* Al4LaBa (P6/mmm): PET-OMAD-S (machine-learned potential) elastic constant C44 28.69 GPa, ω_max(Γ) of the simulation cell 321.8 cm^-1
* NiFe (P-6m2): PW91 mean atomic volume 11.3 A^3/atom; vs measured: NiFe (P4/mmm): volume 11.49 Å³/atom (diffraction)